DFT results

crystal	space group	case	theory	result	expt.
orthorhombic AlGa2N3	Cmc2_1	under uniaxial strain of -4.5% in the [001] direction, other dimensions fixed	PET-OMAD-S (machine-learned potential)	energy relative to the unstrained structure 26.57 meV per atom; applied uniaxial stress (σ > 0 for tension) -17.17 GPa	-
B8 MgTe	-	-	M06-SX	calculated Eg (direct) 3.124 eV; hole effective mass (harmonic mean over directions) 0.316 m_e	MgTe (F-43m): band gap = 3.5 eV (quoted in the Experimental column of Table 1)
orthorhombic ordered HgSe0.5Te0.5	I2_12_12_1	-	Stillinger-Weber (force field)	relative energy vs. the P-4m2 ordering with 33% heteroatomic pairs -2.306 meV per atom	-
tetragonal HfZr2GeO8	I4/mmm	-	r2SCAN	theoretical density 7.425 g/cm^3; mean NN distance 2.132 Å; length of lattice vector a 5.008 Å; c-axis length 10.01 Å; average distance from the Ge site to its 8 nearest neighbors 2.114 Å	-
hexagonal Ca2PdCuP2	P-6m2	+2% equibiaxial strain in (0001), other strain components zero	r2SCAN	mean NN distance 2.627 Å; distance from phosphorus to the closest atom in its first coordination shell 2.376 Å; longest P–X distance (X = first-shell neighbor) 2.376 Å	-
rhombohedral Sn2Zn2SeTe3	R-3m	-	r2SCAN	calculated E_gap 0.00 eV	-
MgScAg2	P4/mmm	on the lattice of MgYAg2	HSE06	N(E) within ~0.2 eV of EF 0.509 states/eV per atom; Fermi-surface average of vF 6.046 10⁵ m/s	-
monoclinic SrCaPd2In4Si2	C2	-	PET-OMAD-S (machine-learned potential)	enthalpy of formation -0.45 eV per atom	-
LaAgZn2Si	Imm2	-	vdW-DF-cx	calculated E_gap 0.00 eV	-
tetragonal Fe2Ni12GaSn	I4/mmm	-	PET-OMat-S (machine-learned potential)	atomic volume 11.6 Å3/atom	-
trigonal Li3PrBi2	P-3m1	-	TASK	magnetization M 0.34 μ_B/atom	-
tetragonal Ti4MoRh3	P4/mmm	-	PBEsol	enthalpy of formation -0.64 eV per atom	-
rhombohedral NaYSSe	R3m	-	SevenNet-l3i5 (machine-learned potential)	elastic modulus C44 16.93 GPa; Poisson's ratio (Hill) 0.268; longitudinal sound velocity vl (polycrystalline) 4.326 km/s; transverse acoustic velocity vT in polycrystalline form 2.435 km/s; Debye temperature from elastic constants 277.2 K	-
tetragonal Nb2Mn	I4/mmm	-	LAK	atomic volume 16.6 Å3/atom	-
orthorhombic SrAu2GeS4	I222	-	GW (G₀W₀@r²SCAN)	onset energy of strong light absorption (abs. coeff. 10/μm) 3.273 eV; optical reflectance for 589 nm light 22.70 %; index of refraction at 589 nm 2.820; optical constant k at λ = 589 nm 0.019; index of refraction at 193 nm 2.389; optical constant k at λ = 193 nm 1.756	-
trigonal Eu2O2Se	P-3m1	-	MACE-MPA-0 (machine-learned potential)	enthalpy of formation -2.55 eV per atom	-
rhombohedral ordered Ge1.5Si1.5N4	R3	under uniaxial strain of +3% in the [0001] direction, other dimensions fixed	PET-MAD-S 1.6 (machine-learned potential)	energy relative to the unstrained structure 13.68 meV per atom; applied uniaxial stress (σ > 0 for tension) 13.96 GPa	-
monoclinic Ta2SnO6	C2/c	+2% [010] uniaxial strain	HSE06	atomic volume 13.1 Å3/atom	unstrained Ta2SnO6 (Cc): volume = 12.85 Å³/atom (diffraction)
rhombohedral KLiTlSb	R3m	-	r2SCAN	K0 18 GPa	-
monoclinic Ag3RuF7	Cm	-	PBEsol	theoretical density 5.891 g/cm^3; mean NN distance 2.020 Å; length of lattice vector a 8.639 Å; lattice parameter b 7.189 Å; c-axis length 5.983 Å; β angle of the conventional unit cell 122.2 °	-
orthorhombic V2RhPt	Cmmm	-	PBEsol	K0 262 GPa	-
orthorhombic Ba2ZnO3	Immm	-	HSE06	calculated E_gap 2.18 eV	-
trigonal Al4NP2As	P3m1	-	MACE-MPA-0 (machine-learned potential)	minimum optical phonon frequency ω_min at the Γ point (imaginary modes negative) 42.84 cm^-1	-
Y2ScHf3Ir6	Immm	-	optB88-vdW	N(E) within ~0.4 eV of EF 0.646 states/eV per atom	-